Computed values

compound  space group  case  method  theoretical band gap [eV]  experimental value
MoIr2Ga  P4/mmm  -  MS-B86bl  0.00  -
Zr2PtCo3Ge4  P-4m2  -  HISS  0.00  -
MnCo3Ga4  P4/mmm  -  LDA  0.00  -
Lu2SbAs  R-3m  -  PBEsol  0.00  -
Ba2ZrPbO6  C2/m  -  HSE06  3.87  -
NaCaCl3  R3c  -  MN12-SX  6.32  -
Y3GaN  Pm-3m  -  rSCAN  0.00  -
Ba2SbSnAs  P21/m  -  r²SCAN0  0.98  -
CsRbH2Te2  P21/m  2 + 2 superlattice  r²SCANh  3.44  -
NiPtZn6  P4/mmm  1 + 1 superlattice  optB88-vdW  0.00  -
copper cadmium germanium sulfide  I-42m  -  HSE06  1.72  Cu2CdGeS4 (orthorhombic wurtzite-like, Pmn21): band gap 2.05 eV (quoted from earlier experiment)
HfTiCo2B6  Amm2  1 + 1 superlattice  rVV10  0.00  -
CuInSeS  I212121  1 + 1 superlattice  r²SCAN0  1.86  CuInSeS (alloy, I-42d): band gap 1.2 eV
Mg2Y3Al  P-3m1  -  HSE06  0.00  -
Ca2MoSeO8  P2/c  2 + 2 superlattice  HSE06  5.19  -
La2Y2Mg2AlGa  Pma2  2 + 2 superlattice  PBEsol  0.00  -